the RPA on formation and cohesion (on PBEsol's orbitals) predicts that hexagonal scandium nickel arsenide (ScNiAs) in P6₃/mmc, #194 (remark: from grey As) has a formation energy by the RPA of -1.01 eV per atom.

the RPA on formation and cohesion (on PBEsol's orbitals) gives tetragonal intermetallic Zr₂Ag in I4/mmm, #139 (remark: from hcp Zr) a formation energy by the RPA of -0.12 eV per atom.

the RPA on formation and cohesion (on PBEsol's orbitals) gives rhombohedral ordered CuSe₀.₅S₁.₅ in R3̄, #148 a formation energy by the RPA of -0.14 eV per atom and a cohesive energy by the RPA of 2.94 eV per atom.

the RPA on formation and cohesion (on PBEsol's orbitals) gives orthorhombic intermetallic BaPd in Cmcm, #63 a formation energy by the RPA of -0.56 eV per atom and a cohesive energy by the RPA of 3.21 eV per atom.

the RPA on formation and cohesion (on PBEsol's orbitals) gives beta-SeO2 in Pmc21 a formation energy by the RPA of -0.72 eV per atom and a cohesive energy by the RPA of 3.08 eV per atom. Measurements on SeO2 (P42/mbc) find a formation enthalpy of -224 kJ/mol.

the RPA on formation and cohesion (on PBEsol's orbitals) gives Cu3AlS4 in I-42m a formation energy by the RPA of -0.58 eV per atom and a cohesive energy by the RPA of 3.53 eV per atom.

the RPA on formation and cohesion (on PBEsol's orbitals) predicts that trigonal strontium silicide (SrSi₂) in P3̄m1, #164 has a formation energy by the RPA of -0.37 eV per atom and a cohesive energy by the RPA of 3.77 eV per atom. In the lab, SrSi2 (I41/amd) shows a formation enthalpy of -120.9 kJ/mol (298 K, Knudsen effusion mass spectrometry and weight loss).

the RPA on formation and cohesion (on PBEsol's orbitals) gives MnP-type RhSi a formation energy by the RPA of -0.79 eV per atom and a cohesive energy by the RPA of 5.66 eV per atom. As measured, RhSi (P213) has a formation enthalpy of -122.17 kJ/mol.